Computed values

Compound & Space group & Case & Theory & Remark & Result & measured \\
\hline
Cs$_{2}$Pb$_{2}$Br$_{3}$I$_{3}$ & Cmmm, No. 65 & -0.75% (010) biaxial strain & PBE & - & theoretical minimum vertical band gap 1.237 eV & Cs2Pb2Br3I3 (alloy, Pnma): band gap = 2.17 eV (film, 295 K, optical absorption) \\
GeSi5N8 & I-4 & +3% biaxial strain in the (001) plane & PBE+D3 & doubtful & directional harmonic mean hole mass ⟨1/m$_{h}$*⟩⁻¹ 1.435 mₑ & - \\
MgAgAs-type TiPtGe & - & +1% (111) biaxial strain & RPBE & without LO-TO splitting & highest optical phonon frequency at Γ 229 1/cm & - \\
Ba$_{2}$SnPbO$_{6}$ & P4/mmm, No. 123 & - & MACE-MPA-0 (machine-learned potential) & without LO-TO splitting & highest optical phonon frequency at Γ 608 1/cm & - \\
BSbO$_{4}$ & P6$_{4}$22, No. 181 & - & PBEsol & - & theoretical bandgap energy 2.21 eV & - \\
Zn$_{2}$AsI & R3m, No. 160 & -1% (0001) biaxial strain & PBEsol & - & strain perpendicular to the (0001) plane 0.589 % & - \\
BaTe2 & I4/mcm & -1% biaxial strain in the (001) plane & PBEsol & - & wavenumber of the lowest-lying optical phonon at the Brillouin zone centre (negative if imaginary) -35.52 1/cm & - \\
ScBiO$_{2}$Se & I4mm, No. 107 & - & GW (G0W0@PBE) & - & theoretical minimum vertical band gap 2.657 eV & - \\
GeTe & P6$_{3}$mc, No. 186 & - & HSE06@PBE & - & theoretical bandgap energy 0.78 eV & GeTe (amorphous): optical gap = 0.7 eV (298 K, Tauc gap) \\
Cd$_{2}$SSe & P4/mmm, No. 123 & - & LDA & - & density of states within about 0.2 eV of the Fermi energy 0.161 states/eV per atom; avg. Fermi velocity v$_{F}$ 3.656 10⁵ m/s & - \\
Hf$_{3}$Si$_{3}$N$_{8}$ & P31c, No. 159 & - & PET-OMAD-S (machine-learned potential) & - & E$_{form}$ -1.31 eV per atom & - \\
LiAlVO4 & Imma & - & PBE+U & - & volume 10.0 Å^3/atom & - \\
hexagonal Co$_{2}$Ge & - & at 10 gigapascals & WC & - & density of states within about 0.2 eV of the Fermi energy 0.980 states/eV per atom & - \\
TiPdSi$_{2}$ & Pmc2$_{1}$, No. 26 & -2.4% strain applied along the [001] axis & PBE & - & density of states within about 0.2 eV of the Fermi energy 0.427 states/eV per atom; strain energy E$_{s}$ 2.259 meV per atom; tension-positive uniaxial stress -2.077 GPa & - \\
In4P2NSb & R3m & +1% biaxial strain in the (0001) plane, other dimensions held & PBEsol & - & density of states within about 0.2 eV of the Fermi energy 0.128 states/eV per atom; strain energy E$_{s}$ 1.957 meV per atom; avg. in-plane stress (+ = tension) 1.352 GPa & - \\
fluorite TiO$_{2}$ & Fm$\bar{3}$m, No. 225 & - & PBE & - & directional harmonic mean hole mass ⟨1/m$_{h}$*⟩⁻¹ 0.575 mₑ & TiO2 (anatase, I41/amd): hole mass = 0.8 m_e (298 K) \\
Au$_{3}$Cu$_{4}$ & Imm2, No. 44 & - & PBEsol & - & a 2.770 Å; length of lattice vector b 3.474 Å; c-axis length 20.14 Å; crystal density 14.49 g cm⁻³; ⟨d$_{NN}$⟩ 2.580 Å; shortest bond length from Cu to its first coordination sphere 2.465 Å & - \\
Ti$_{5}$Nb$_{2}$N$_{7}$ & C2/m, No. 12 & C2/m atomic arrangement with 38% mixed pairs & PBE & - & crystal density 6.243 g cm⁻³; ⟨d$_{NN}$⟩ 2.121 Å; a 10.12 Å; length of lattice vector b 3.034 Å; c-axis length 9.111 Å; interaxial angle β in the conventional cell 95.88 ° & - \\
NiCuIn & P3m1, No. 156 & - & SevenNet-0 (machine-learned potential) & without LO-TO splitting & highest optical phonon frequency at Γ 190 1/cm & - \\
In$_{2}$GaPSb$_{2}$ & P3m1, No. 156 & - & PET-OMat-S (machine-learned potential) & - & elastic tensor component C$_{44}$ 19.80 GPa; ν$_{VRH}$ 0.278; H$_{V}$ (empirical estimate) 3.451 GPa; polycrystalline longitudinal sound velocity 3.803 km s⁻¹; transverse acoustic velocity v$_{T}$ in polycrystalline form 2.110 km s⁻¹; Debye temperature from elastic constants 222.9 K & - \\
zinc blende GaP & - & - & AM05 & doubtful: it includes the strain energy of another functional's geometry & ΔE relative to R$\bar{3}$m -127.2 meV per atom & - \\
BaCd$_{2}$CSe & P3m1, No. 156 & +2% biaxial strain in (0001), no Poisson relaxation & LDA & - & strain energy E$_{s}$ 8.085 meV per atom; avg. in-plane stress (+ = tension) 2.745 GPa & - \\
Mn$_{2}$FePd$_{3}$ & Cmmm, No. 65 & shear strain of +5.4% between the [100] and [001] directions & LDA & - & ⟨d$_{NN}$⟩ 2.555 Å; shortest bond length from Fe to its first coordination sphere 2.555 Å & - \\
NiAs-type CrTe & - & - & HSE06 & - & total magnetic moment per atom 2.00 Bohr magnetons per atom & saturation moment per atom = 1.15 μB (NiAs-type hexagonal, 2 K, vibrating sample magnetometry) \\